Computed values

According to DFT-PBEsol, BeS (P42/mnm) has a V/N of 14.8 A^3/atom.
At the DFT-r2SCAN level, RbLiZnS2 (C2/c) (+1.5% equibiaxial strain in (100)) shows an a-axis length of 7.481 angstrom, a lattice parameter b of 11.34 angstrom, a cell length c of 6.422 angstrom, a density ρ of 3.254 g/cm^3, a mean nearest-neighbour (NN) spacing of 2.597 angstrom and a minimum first-shell distance around Zn of 2.367 angstrom.
According to DFT-r2SCAN, NaInGeO4 (I-4) (remark: doubtful) has a reciprocal of the direction-averaged inverse hole effective mass of 5.476 m_e.
According to r2SCAN+D3(BJ), Zr2PbGeS6Se2 (Cm) (remark: without LO-TO splitting) has a highest Γ-point phonon frequency of 533 cm^-1.
According to DFT-HSE06, Cs2MnF2Cl4 (I4/mmm) has an E_form of -1.96 eV atom⁻¹.
At the DFT-HSE06 level, Cs3AuBr2 (Immm) shows an ω_max(Γ) of the simulation cell of 73.87 cm^-1.
According to PET-MAD-S 1.6 (machine-learned potential), BiAlF6 (R-3) (at 12 GPa) has a V/N of 11.1 A^3/atom.
At the DFT-HSE06 level, NaRbSeO4 (I-4) shows a density ρ of 2.689 g/cm^3, a mean nearest-neighbour (NN) spacing of 1.915 angstrom, an a-axis length of 6.056 angstrom, a cell length c of 8.466 angstrom and an average nearest-neighbor distance at the 4-coordinate Rb site of 2.898 angstrom.
According to DFT-r2SCAN, Cd2Hg3S3Se2 (Imm2) (+2.4% equibiaxial strain in (001)) has a frequency of the lowest Γ-point optical mode (negative values denote imaginary frequencies) of 21.45 cm^-1.
According to DFT-r2SCAN, In3GaAlP5 (Cm) has an a-axis length of 13.44 angstrom, a lattice parameter b of 4.041 angstrom, a cell length c of 9.922 angstrom, a density ρ of 4.220 g/cm^3, a mean nearest-neighbour (NN) spacing of 2.421 angstrom and a lattice parameter β (conventional cell) of 119.5 degrees.
At the DFT-PBEsol level, ZnMoO4 (P21/c) shows a calculated band gap Eg of 4.22 eV. In experiments on ZnMoO4 (wolframite, P2/c), the band gap is 3.22 eV.
At the DFT-PBEsol level, Sr4BeCdP2As2 (Pm) shows a CBM effective mass of 0.73 m_e.
According to DFT-PBEsol, Cs2AgAuTe2 (P-6m2) (-1% strain applied along the [0001] axis) has a V/N of 35.4 A^3/atom.
At the vdW-DF-cx level, Cd2Br3Cl3 (C2) (at p = 1 GPa) shows a calculated smallest direct gap of 2.504 eV.
At the DFT-HSE06 level, ScVN2 (R-3m) shows a V/N of 9.6 A^3/atom.
At the DFT-r2SCAN level, CaInVF6 (P312) (-0.75% uniaxial strain along [0001]) (remark: without LO-TO splitting) shows a highest Γ-point phonon frequency of 500 cm^-1.
At the DFT-HSE06 level, Sr2Ta2O7 (Cmcm) (at p = 15 GPa) shows a calculated smallest direct gap of 4.234 eV. As measured, Sr2Ta2O7 (Cmcm) at ambient pressure has a band gap of 4.5 eV.
At the DFT-r2SCAN level, RuCo2Al3 (P4/mmm) shows an E_form of -0.61 eV atom⁻¹.
At the rSCAN level, D019 Ti3In shows a V/N of 17.9 A^3/atom.
According to GAM, LaYRu2Ge2Si4 (Amm2) has a calculated band gap Eg of 0.00 eV.
According to DFT-PBEsol, LaCo2PbSi (I4mm) has an electronic density of states near the Fermi level (within about 0.2 eV) of 0.739 states/eV per atom, a G_Hill of 52.07 GPa, an aggregate Young's modulus Y (VRH) of 133.7 GPa, an elastic constant C11 of 175.1 GPa, an elastic constant C12 of 76.87 GPa and an elastic constant C13 of 82.67 GPa.
At the DFT-PBEsol level, K2TeI4 (I4/mmm) shows a V/N of 42.9 A^3/atom.
According to DFT (LDA), RuRh (P4/nmm) has a V/N of 13.2 A^3/atom.
At the DFT-HSE06 level, Al3Ga2PAs4 (Imm2) shows a calculated band gap Eg of 2.05 eV.
According to DFT-PBEsol, Sr2AlNbO6 (Fm-3m) (+4.5% strain applied along the [111] axis) has a static dielectric constant κ of 35.9. When unstrained Sr2AlNbO6 (Fm-3m) is measured, the static permittivity is 18.7 (polycrystal, 90 K, capacitance bridge).
At the DFT-r2SCAN level, Mn2CoAl (F-43m) (+0.5% strain applied along the [001] axis) (remark: without LO-TO splitting) shows a highest Γ-point phonon frequency of 338 cm^-1.
At the PBEsol+DMFT level, Rh2CdLi3 (Cmmm) shows a maximum long-time d-shell magnetic moment in the paramagnetic phase of 0.101 Bohr magnetons, a largest instantaneous d-electron local moment of 1.086 Bohr magnetons and a quasiparticle mass renormalisation of 1.194.
According to TM, Cu2MgSiO4 (C2/m) has a V/N of 10.1 A^3/atom.
According to DFT (LDA), Mg2AsP7 (P1) (+2% equibiaxial strain in (001)) has an energy relative to the unstrained structure of 5.403 meV atom⁻¹ and a mean biaxial stress (tension positive) of 2.151 GPa.
According to r2SCAN+rVV10, Pb3CdSSe3 (Imm2) (-0.5% biaxial strain in the (001) plane) has an energy relative to the unstrained structure of 0.602 meV atom⁻¹ and a mean biaxial stress (tension positive) of -0.725 GPa.
At the r2SCAN+rVV10 level, AgTi4SnC2 (P-6m2) shows an E_form of -0.71 eV atom⁻¹.
At the PET-OMat-S (machine-learned potential) level, In7Zn2 (P-31m) (lattice fixed to that of In7Pb2) shows a frequency of the lowest Γ-point optical mode (negative values denote imaginary frequencies) of -31.93 cm^-1.